Calculated properties

- La2RhPd3Si4 [P-4m2]: r2SCAN theoretical band gap 0.00 eV
- 6H-cesium nickel trifluoride: r²SCAN+U other spins edge below the valence band top 0.15 eV, other spins edge above the conduction band bottom 0.18 eV
- K5TcO6 [C2/m]: r²SCAN shifted to the HSE06 gap refractive index at 589 nm (along b) 2.20, refractive index at 589 nm (at 16° from a) 2.21, refractive index at 589 nm (at 36° from c) 2.24
- Sr2Ir4ZnGe3 [P-4m2]: r2SCAN states at the Fermi level 0.34 per eV per atom
- Zr2Co2Sn [Cmmm]: r2SCAN nearest neighbours (Co–Co) 2.42 Å, nearest neighbours (Co–Sn) 2.64 Å, nearest neighbours (Zr–Co) 2.71 Å
- SrEuZnTe₃ [Cmcm]: r²SCAN+rVV10 sizes of spin moments (with spin-orbit coupling, Eu) 6.86 μB, net spin moment (with spin-orbit coupling) 6.98 μB per formula unit
- ordered Na₂AuSb₀.₅As₀.₅ [Amm2]: r2SCAN distance to the next valence band 0.07 eV
- YPdIn₂ [I4mm]: r2SCAN volume 21.8 Å³ per atom
- Na₂MnGaF₈ [Cmmm]: r²SCAN+U electron density of states mass 27 m_e, effective density of conduction states at 300 K 3.5e+21 per cm³, distance to the next conduction band of its spin 2.02 eV, hole density of states mass 19 m_e, effective density of valence states at 300 K 2.1e+21 per cm³, distance to the next valence band of its spin 1.22 eV
- Y₃Pd₂Zn₄ [C2/m]: r2SCAN (remark: metallic, and in good metals electrons carry most of the heat) bulk over shear modulus 3.33, longitudinal sound speed 4.03 km/s, transverse sound speed 1.86 km/s, mean sound speed 2.10 km/s, Debye temperature 231 K, minimum lattice thermal conductivity 0.59 W/(m K)
- LaMg10Pd2 [Fmmm]: r2SCAN shear modulus 24.0 GPa, Young's modulus 61.8 GPa, Poisson ratio 0.29, density 3.47 g/cm³, hydrostatic bulk modulus 48.9 GPa, universal anisotropy index 1.7
- HfPd₃ [Pm3̄m]: r2SCAN formation energy -0.86 eV per atom [experimental value: HfPd3 (P63/mmc): formation enthalpy = -354 kJ/mol (powder, direct synthesis calorimetry)]
- KCaMnBr5 [C2/c]: r²SCAN+U+rVV10 energy above hull 56 meV/atom, density 3.27 g/cm³
- KGd₂NbO₆ [C2/m]: r2SCAN mean Bader charge (K) 0.83 e, mean Bader charge (Gd) 2.18 e, mean Bader charge (Nb) 2.72 e, mean Bader charge (O) -1.32 e
- BaSr₇MnTi₇O₂₄ [R3m]: r²SCAN+U mean Bader charge (Ba) 1.56 e, mean Bader charge (Sr) 1.63 e, mean Bader charge (Mn) 2.02 e, mean Bader charge (Ti) 2.38 e, mean Bader charge (O) -1.32 e
- Y2FeNpO8 [Cmmm]: r²SCAN+U hole mass (along a) 1.6 m_e, hole mass (along c) 3.9 m_e, hole mass (along b) 17 m_e
- ErMn₄Al₈ [I4/mmm]: r2SCAN (remark: 4f moments left out) log moment slope with log volume 1.47, hydrostatic bulk modulus 97.0 GPa
- C₁₅H₁₀BrFO [P1̄]: r²SCAN+rVV10 mean Bader charge (C) 0.07 e, mean Bader charge (H) 0.09 e, mean Bader charge (O) -1.19 e, mean Bader charge (Br) -0.10 e, mean Bader charge (F) -0.69 e
- Na₃PaSn₂Te₆ [C2/m]: r²SCAN+rVV10 electrons per atom (filled shells, Pa 6d) 2.9, electrons per atom (filled shells, Pa 5f) 1.7, band centre from the valence band top (filled shells, Pa 5f) -1.19 eV, electrons per atom (filled shells, Sn 5s) 1.9, band centre from the valence band top (filled shells, Sn 5s) -5.56 eV, electrons per atom (filled shells, Sn 5p) 1.9
- VPd₆Ga [P4/mmm]: r2SCAN (remark: metallic, and in good metals electrons carry most of the heat) bulk over shear modulus 2.86, longitudinal sound speed 4.95 km/s, transverse sound speed 2.42 km/s, mean sound speed 2.71 km/s, Debye temperature 331 K, minimum lattice thermal conductivity 0.91 W/(m K)
- BaPtSi [P2₁/c]: r2SCAN mean Bader charge (Ba) 1.29 e, mean Bader charge (Pt) -1.76 e, mean Bader charge (Si) 0.47 e
- Mn₂HfAl [Fm3̄m]: r2SCAN site moments (Mn) 3.16 μB, site moments (Hf) -0.47 μB, site moments (Al) -0.12 μB
- Y₃Co₈Ni [R3̄m]: r2SCAN mean Bader basin volume (Y) 14.6 Å³, mean Bader basin volume (Co) 14.6 Å³, mean Bader basin volume (Ni) 15.9 Å³
- Ag₂PdO₂ [Immm]: GW (G₀W₀@HSE06) theoretical band gap 1.32 eV
- LaPd₄Te₂ [P4₂/mnm]: r2SCAN states at the Fermi level 0.55 per eV per atom
- C15H11FN2O3S [P-1]: r²SCAN+rVV10 mean Bader charge (C) 0.15 e, mean Bader charge (H) 0.16 e, mean Bader charge (O) -1.33 e, mean Bader charge (N) -1.31 e, mean Bader charge (S) 3.21 e, mean Bader charge (F) -0.69 e
- Sr₂PdIn₃ [P6₃/mmc]: r2SCAN bulk modulus 51 GPa
- K₃CdB₅O₁₀ [P2₁/c]: r2SCAN electron density of states mass 0.60 m_e, effective density of conduction states at 300 K 1.2e+19 per cm³, distance to the next conduction band 0.15 eV, hole mass 13 m_e, hole density of states mass 9.6 m_e, effective density of valence states at 300 K 7.4e+20 per cm³
- CsYGe2Cl8 [P-1]: r²SCAN+rVV10 volume 30.7 Å³ per atom
- Ca2Ag5Zn2 [P4/mmm]: r2SCAN states at the Fermi level per eV per atom of its element (Ca 3d) 0.45, states at the Fermi level per eV per atom of its element (Ag 4d) 0.033, states at the Fermi level per eV per atom of its element (Zn 3d) 0.006
- MgNiIrSn [F4̄3m]: r2SCAN mean Bader basin volume (Mg) 5.1 Å³, mean Bader basin volume (Ni) 14.6 Å³, mean Bader basin volume (Ir) 24.4 Å³, mean Bader basin volume (Sn) 16.7 Å³
- Dy₃NS₃ [Pnma]: r2SCAN nearest neighbours (Dy–N) 2.17 Å, nearest neighbours (Dy–S) 2.71 Å